[PBEsol] PbSn3S4 [Cmmm, no. 65]: lowest zone-center optical phonon frequency (negative if imaginary) = -78.11 cm-1
[r²SCAN] WIrTiAl [F-43m]: enthalpy of formation = -0.29 eV/atom
[r2SCAN0] In2AlAs2Sb [I-4m2], at 1.5 GPa: calculated bandgap = 1.75 eV
[PBEsol] ZnWO4 [P2/c]: average volume per atom = 10.9 Å3/atom; vs observed: volume 11.07 Å³/atom (293 K, diffraction)
[PBEsol] MgZn4Se3Te2 [Cm, no. 8], -2% (001) biaxial strain (remark: doubtful): ⟨ε∞⟩ = 7.462, orientationally averaged refractive index in the long-wavelength limit = 2.732
[OFR2] Sc4TiO4 [I4/m, no. 87]: density of electronic states g(E) within roughly 0.2 eV on either side of the Fermi level = 0.616 states/eV per atom
[r²SCAN] K2BaTa2O7 [I4/mmm, no. 139], 4 GPa: average volume per atom = 14.2 Å3/atom
[r2SCAN+rVV10] Ca2PbI6 [C2/m, no. 12] (remark: without LO-TO splitting): highest phonon wavenumber at q = 0 (without LO–TO splitting) = 203 cm-1
[PBEsol] NaAgTe [F-43m, no. 216]: calculated minimum direct energy gap = 0.455 eV
[HSE06] In2Ga2AsSbP2 [Pm, no. 6], 2 GPa: lowest zone-center optical phonon frequency (negative if imaginary) = 46.71 cm-1
[r2SCAN+D3(BJ)-ATM] Li2O [P42/mnm, no. 136], -3.6% (110) biaxial strain: ε(0) = 7.0; vs observed: unstrained Li2O (Fm-3m): static permittivity 6 (at 7-15 GHz, before irradiation, microwave cavity perturbation)
[r2SCANh] Mg3Ga2O6 [R3m, no. 160], -2.4% (0001) biaxial strain: calculated bandgap = 4.46 eV